{"compound": "CNNbSc", "space_group": "P-6m2, no. 187", "method": "r²SCAN", "lattice constant a [Å]": 3.130, "lattice constant c [Å]": 10.70, "density [g/cm³]": 5.999, "mean distance to the nearest neighbour [Å]": 2.238}
{"compound": "NaCl-type neptunium mononitride", "method": "r²SCAN", "density of states within about 0.2 eV of the Fermi level [states/eV per atom]": 0.760, "mean Fermi velocity [10⁵ m/s]": 2.662, "spin polarisation near the Fermi level [%]": 54.56, "largest spin moment on one atom [μB]": 3.569, "measured": "ordered moment = 1.4 μB (polycrystal, for Np)"}
{"compound": "Ba3O6OsSb2", "space_group": "P-3m1, no. 164", "method": "rMS-RPBEl", "remark": "doubtful: it includes the strain energy of another functional's geometry", "formation energy [eV/atom]": -1.39}
{"compound": "yttrium telluride Y8Te3", "space_group": "R-3m, no. 166", "system": "at p = 4 GPa", "method": "PET-MAD-S 1.6 (machine-learned potential)", "volume [Å³/atom]": 29.8}
{"compound": "BiSb5Te9", "space_group": "P3m1", "method": "HSEsol", "calculated smallest direct gap [eV]": 0.436}
{"compound": "Ni8Ga intermetallic", "space_group": "I4/mmm, no. 139", "method": "PET-OMat-S (machine-learned potential)", "formation energy [eV/atom]": -0.11}
{"compound": "BiSbO4", "space_group": "Cmmm", "method": "optPBE-vdW", "calculated band gap [eV]": 0.79}
{"compound": "InSbP2O8", "space_group": "C2/m", "method": "SevenNet-0 (machine-learned potential)", "volume [Å³/atom]": 15.1}